First-principles data

Crystal; Symmetry; System; Method; Remark; Result; observed
Ge8S3Se2Te3; C2/m; -; PBE; -; volume 23.6 Å³ per atom; -
LiRuY2; Fm-3m; -; PBEsol; -; "DOS within ~0.2 eV of E_F 0.635 states/eV per atom; Fermi-surface average of v_F 4.514 10⁵ m/s; direction-averaged Drude plasma frequency 4.407 eV; orientation-averaged ρλ product 12.38 10⁻¹⁶ Ω m²"; -
SrBaRhO4; I4mm; -; PBE; doubtful; magnetization M 0.13 μ_B/atom; -
Ca3SbN; Pm-3m; -1% uniaxial strain along [110]; HSE06@PBE; -; computed energy band gap 1.28 eV; -
Zn2SSe; P-4m2; +1% biaxial strain in the (001) plane; PBE; -; ε(0) 10.2; -
HfZrTiSiO8; P2; -1% (100) biaxial strain; r2SCAN; doubtful; conduction-band effective mass 1.13 m0; -
LuAlHfO5; Amm2; at p = 6 GPa; PBEsol; -; volume 12.5 Å³ per atom; -
α-WC; -; in the unit cell of WN; PBE; -; "nearest-neighbor distance averaged over all atoms 2.205 Å; average C-site bond length (6 nearest neighbors) 2.205 Å"; -
cubic ZnTe; -; +3% (001) biaxial strain; GW (G0W0@PBEsol); -; computed energy band gap 1.93 eV; unstrained ZnTe (F-43m): band gap = 2.39 eV (2 K)
LiBi2; Cmcm; -; PBEsol; -; DOS within ~0.2 eV of E_F 0.417 states/eV per atom; -
Fe2B; I4/mcm; -; r2SCAN; -; magnetization M 1.52 μ_B/atom; saturation moment per atom = 1.27 μB (0 K, absolute saturation)
GeF2; P2_12_12_1; -; PET-MAD-S 1.6 (machine-learned potential); -; ΔH_f -2.19 eV atom⁻¹; formation enthalpy = -157.35 kcal/mol (298 K)
PbAl2; Immm; -; MS2; -; computed energy band gap 0.00 eV; -
RbMgF3; Pm-3m; in the unit cell of KMgF3; LDA; -; bulk elastic modulus 115 GPa; -
Y2ScInN4; Pmmm; -; PET-MAD-S 1.6 (machine-learned potential); without LO-TO splitting; highest phonon wavenumber at q = 0 (without LO–TO splitting) 598 cm⁻¹; -
NbMoN2; P3m1; [1-100]–[0001] shear strain: +0.75%; SevenNet-l3i5 (machine-learned potential); -; "energy difference ΔE with respect to the unstrained lattice 0.186 meV atom⁻¹; τ_shear 0.741 GPa"; -
CaLa2Ti; P-3m1; -; PBE; -; ΔH_f 0.29 eV atom⁻¹; -
MgAg6P4; P-6m2; -; MACE-MPA-0 (machine-learned potential); -; volume 17.7 Å³ per atom; -
GaAl2N3; C222; at p = 5 GPa; r2SCAN; -; conduction-band effective mass 0.38 m0; -
RuRhAl; Pmmm; -; PBEsol; -; volume 16.3 Å³ per atom; -
Sn2SeTe; Pmc2_1; -; PBEsol; -; computed energy band gap 0.00 eV; -
VNbO4; Pc; -; PBEsol; -; ΔH_f -2.61 eV atom⁻¹; -
In2PAs; P-4m2; +1% biaxial strain in the (001) plane; PBEsol; -; computed energy band gap 0.00 eV; -
CdZn3O4; Pm; +3% (001) biaxial strain; HSE06; doubtful: it includes the strain energy of another functional's geometry; energy difference ΔE with respect to the unstrained lattice 23.72 meV atom⁻¹; -